compound & space group & system & functional & remark & result & lab value \\
\hline
NaCrSn2O6 & C2/c & - & PBE+U & - & formation energy from the elements -2.1 eV atom⁻¹ & - \\
FeCoBi2O6 & R3, no. 146 & - & MACE-MPA-0 (machine-learned potential) & - & G_Hill 35.61 GPa; E_Hill 91.81 GPa; C11 162.6 GPa; C12 85.29 GPa; C13 27.35 GPa; C33 95.32 GPa & - \\
W2Li2O7 & P-1, no. 2 & +2% biaxial strain in the (001) plane & r2SCAN & - & electron band mass 3.59 mₑ & - \\
zinc blende GaP & - & - & GFN1-xTB (tight binding) & - & polycrystalline transverse sound velocity 3.264 km/s; elastic-constant Debye temperature TD 382.4 K & transverse speed of sound = 3.75 km/s, Debye temperature = 446 K (sphalerite) \\
Zr4HfO10 & R-3m, no. 166 & - & r2SCAN+D3(BJ)-ATM & doubtful: it includes the strain energy of another functional's geometry & formation energy from the elements -3.7 eV atom⁻¹ & - \\
B2 MoW & - & - & PBEsol & - & N(E) within ~0.2 eV of EF 0.535 states/eV per atom; relative energy vs. the Ama2 polymorph -101.8 meV atom⁻¹ & - \\
Ti2CSi & R-3m, no. 166 & at 2 GPa & PBEsol & - & N(E) within ~0.2 eV of EF 0.461 states/eV per atom; mean Fermi velocity ⟨vF⟩ 3.963 10⁵ m/s & - \\
PbMgSeTe & R3m & - & PBEsol & - & electron band mass 0.31 mₑ & - \\
Sb2Te3 & R-3m, no. 166 & at 2 GPa & PBE+D3(BJ) & - & a 4.221 Å; cell parameter along the c axis 29.31 Å; density 6.898 g/cc; mean NN distance 3.011 Å; shortest distance between antimony and a neighbouring atom 2.984 Å & Sb2Te3 (Bi2Te3-type rhombohedral, R-3m) at ambient pressure: a = 4.267, c = 30.451 Å (300 K, hexagonal setting, neutron powder diffraction); Sb2Te3 (R-3m) at ambient pressure: density = 6.57 g/cm³ \\
H2ZnSO5 & P-1, no. 2 & -1.2% biaxial strain in the (100) plane & PBEsol+D3(BJ) & doubtful: the differences between the cells may be largely numerical noise or rounding & orientationally averaged effective hole mass (harmonic average) 2.071 mₑ & - \\
Li2PdH4 & I4/mmm & - & HSE06@PBE & - & calculated minimum vertical band gap 3.314 eV & - \\
Au & Fm-3m & - & PBE & - & C44 27.73 GPa; Poisson's ratio (Hill) 0.434; longitudinal sound velocity vl (polycrystalline) 3.023 km/s; polycrystalline transverse sound velocity 1.034 km/s; elastic-constant Debye temperature TD 133.2 K & C44 = 42.4 GPa (cubic, single crystal, 298 K, adiabatic), Poisson's ratio = 0.42, longitudinal speed of sound = 3.24 km/s (approximate), transverse speed of sound = 1200 m/s (293 K, hard-drawn), Debye temperature = 162 K (calorimetric, limit T to 0 K) \\
Ga2SeS & P3m1 & +3% uniaxial strain along [1-100] & SevenNet-l3i5+D3(BJ) (machine-learned potential) & - & mean atomic volume 23 Å³ per atom & - \\
PdPtFe2 & P4/mmm, no. 123 & no spin & PW91 & - & N(E) within ~0.4 eV of EF 2.068 states/eV per atom & - \\
CsCl-type ScRu & - & - & PET-OMAD-S (machine-learned potential) & - & mean atomic volume 16 Å³ per atom & volume = 16.43 Å³/atom (diffraction) \\
HfAlCrN3 & I4mm, no. 107 & - & PBEsol & - & mean atomic volume 10 Å³ per atom & - \\